Calculated properties

[PBE] Li2CuW2O8 in P-1: net spin moment = 0.08 Bohr magnetons per atom
[AM05] cubic SrRuO3 in Pm-3m: net spin moment = 0.24 Bohr magnetons per atom [measured: SrRuO3 (orthorhombic distorted perovskite (GdFeO3 type), Pnma): saturation moment per atom 0.28 μB (high-field magnetization)]